Within DFT (PBEsol), manganese(II) selenide (MnSe) in R-3m is found to have a lattice constant a of 3.750 Å, a unit-cell edge length c of 9.141 Å, a theoretical density of 5.991 g/cm³, an average nearest-neighbor distance of 2.647 Å, a minimum first-shell distance around Mn of 2.647 Å and a largest Mn–ligand distance in the first coordination shell of 2.648 Å. When MnSe (cubic, Fm-3m) is measured, the density is 5.35 g/cm³. Within DFT (PBE), Ga3Al3N5As in Cm (+1% biaxial strain in the (001) plane) is found to have a lattice constant a of 12.45 Å, a unit-cell parameter b of 3.331 Å, a unit-cell edge length c of 7.821 Å, a theoretical density of 4.632 g/cm³, an average nearest-neighbor distance of 1.993 Å and a minimum first-shell distance around Ga of 1.972 Å. Within DFT (PBE), FeCo3S8 in R-3 (-2% biaxial strain in the (0001) plane) is found to have a lattice constant a of 7.587 Å, a unit-cell edge length c of 9.625 Å, a theoretical density of 5.078 g/cm³, an average nearest-neighbor distance of 2.203 Å, a minimum first-shell distance around S of 2.176 Å and a largest S–ligand distance in the first coordination shell of 2.309 Å. AuCoGd3 in C2/m was studied in PBE+U, where its lattice constant a equals 14.16 Å, its unit-cell parameter b equals 3.742 Å, its unit-cell edge length c equals 9.937 Å and its angle β between the conventional lattice vectors a and c equals 106.9 degrees. Within DFT (PBE), ZnBe5O6 in Cm is found to have a lattice constant a of 14.79 Å, a unit-cell parameter b of 2.780 Å, a unit-cell edge length c of 4.564 Å, a theoretical density of 3.652 g/cm³, an average nearest-neighbor distance of 1.672 Å and an angle β between the conventional lattice vectors a and c of 90.12 degrees. Within DFT (PBE), Zn2CdMgSe4 in Pm (+1.6% equibiaxial strain in (001)) is found to have a lattice constant a of 6.988 Å, a unit-cell parameter b of 4.243 Å, a unit-cell edge length c of 7.118 Å, a theoretical density of 4.590 g/cm³, an average nearest-neighbor distance of 2.536 Å and a minimum first-shell distance around Zn of 2.499 Å. ZnSbAsO in P4/nmm (at 3 GPa) was studied in r2SCAN meta-GGA, where its lattice constant a equals 3.859 Å, its unit-cell edge length c equals 8.838 Å, its theoretical density equals 7.016 g/cm³ and its average nearest-neighbor distance equals 2.388 Å. Co2Cu2AlGaAs2 in Pm (+1.2% biaxial strain in the (100) plane) was studied in DFT (PBE), where its lattice constant a equals 5.686 Å, its unit-cell parameter b equals 3.384 Å, its unit-cell edge length c equals 5.927 Å, its theoretical density equals 7.157 g/cm³, its average nearest-neighbor distance equals 2.361 Å and its minimum first-shell distance around Ga equals 2.386 Å. ZrGeTe4 in Cmc21 (-3.6% uniaxial strain parallel to [001]) was studied in r2SCAN+D3(BJ), where its lattice constant a equals 4.019 Å, its unit-cell parameter b equals 16.48 Å, its unit-cell edge length c equals 10.66 Å, its theoretical density equals 6.346 g/cm³, its average nearest-neighbor distance equals 2.720 Å and its minimum first-shell distance around Ge equals 2.656 Å. Measurements on ZrGeTe4 (Cmc21) find a = 3.979, b = 15.93, c = 10.996 Å (150 K, diffraction, on the paper's own axes). MnVRbO6 in Imma was studied in DFT-LDA, where its lattice constant a equals 6.719 Å, its unit-cell parameter b equals 6.891 Å, its unit-cell edge length c equals 9.619 Å, its theoretical density equals 4.286 g/cm³, its average nearest-neighbor distance equals 1.923 Å and its minimum first-shell distance around Mn equals 1.774 Å. ordered In0.4Ga0.6Sb in I-4m2 (+2.4% equibiaxial strain in (001)) was studied in DFT (PBEsol), where its lattice constant a equals 4.541 Å, its unit-cell edge length c equals 30.56 Å, its theoretical density equals 5.520 g/cm³, its average nearest-neighbor distance equals 2.725 Å, its minimum first-shell distance around Sb equals 2.689 Å and its largest Sb–ligand distance in the first coordination shell equals 2.810 Å. Within DFT (PBEsol), B4AsN3 in P-43m is found to have a lattice constant a of 3.946 Å, a theoretical density of 4.329 g/cm³ and an average nearest-neighbor distance of 1.687 Å.